Computed values

Calculations on Ta2VO7 [Pnma, orthorhombic] with r2SCAN+U+rVV10 yield an atomic volume of 11.2 Å3/atom.
With r2SCAN+rVV10, we obtain for AlZr3N5 [P21/c, monoclinic] a formation enthalpy of -1.79 eV per atom.
Calculations on AlGe5Bi2 [P63/mmc, hexagonal] with r2SCAN+rVV10 yield an atomic volume of 27.6 Å3/atom.
With r²SCAN, we obtain for AlBO3 [I-4m2, tetragonal] an electronic contribution to the dielectric constant from r2SCAN of 3.12.
Calculations on Zr6MnRu3Zn2O2 [R-3m, rhombohedral] (double counting: fixed, bands: pbesol, kelvin: 600) with PBEsol+DMFT at 600 K with a fixed double counting, paramagnetic yield a gap in the paramagnetic DMFT spectral function of 0.0 eV, a DMFT local moment m_loc on long timescales of 2.38 μ_B and an equal-time local moment from DMFT of 2.96 μ_B.
Calculations on Sr2CoPdO4 [P4/mmm] with r2SCAN+U yield a calculated minimum direct band gap of 0.75 eV.
Calculations on CaBiO(PO4) [P21/c, monoclinic] with r2SCAN+rVV10 yield a ρ_calc of 5.45 g/cm3, an energy above the convex hull of competing phases of 34 meV per atom and an E_coh of 5.36 eV per atom.
With r²SCAN, we obtain for MoPd5Te [P4/mmm, tetragonal] an atomic volume of 17.3 Å3/atom.
With r²SCAN, we obtain for FeCoGe4 [P4/nbm, tetragonal] a magnetization μ_0M (r2SCAN) of 0.00 T.
Calculations on Cu3VO3 [P63/mmc, hexagonal] with r2SCAN+U yield a formation enthalpy of -1.10 eV per atom.
Calculations on LiMnMoO4F [C2/c, monoclinic] with r²SCAN yield a total magnetic moment per atom of 0.00 μB/atom.
With PBEsol+DMFT at 600 K, paramagnetic, we obtain for Mg4Ti3VN8 [R-3m, rhombohedral] a mass enhancement m*/m from DFT+DMFT of 1.50, a DMFT Sommerfeld coefficient per mole of formula units of 17.2 mJ/(mol K²), a largest instantaneous local magnetic moment along one axis from DMFT of 1.66 μ_B, a largest long-lived local moment along one axis in paramagnetic DMFT of 0.57 μ_B and a gap in the paramagnetic DMFT spectral function of 0.0 eV.
Calculations on Ni3SnTe4 [R3m, rhombohedral] with r2SCAN+rVV10 yield an atomic volume of 21.6 Å3/atom.
Calculations on Mo3BN5 [P-1] with r²SCAN yield a formation enthalpy of -0.69 eV per atom.
Calculations on InCr2BS6 [C2/m, monoclinic] with r2SCAN+rVV10 yield a calculated E_gap of 1.27 eV.
In the lab, U3Si (Pm-3m) shows a volume of 20.52 Å³/atom (diffraction). Calculations on U3Si [C2/m, monoclinic] with r²SCAN yield an atomic volume of 19.1 Å3/atom.